GFN1-xTB (tight binding) run on zinc-blende aluminum arsenide in F-43m finished: volume = 21.7 Å³ per atom [experiment: volume = 22.67 Å³/atom (diffraction)]
PBE+D3(BJ) run on 1T-tin disulfide, +2% biaxial strain in the (0001) plane, other dimensions held finished: mean electron effective mass = 0.41 electron masses
GGA-PBEsol run on Ge2Si in I4_1/amd, +1% biaxial strain in the (001) plane (remark: without LO-TO splitting) finished: highest zone-center phonon frequency = 394 cm⁻¹
SevenNet-0 (machine-learned potential) run on MoSiC2 in P-4m2 finished: volume = 11.6 Å³ per atom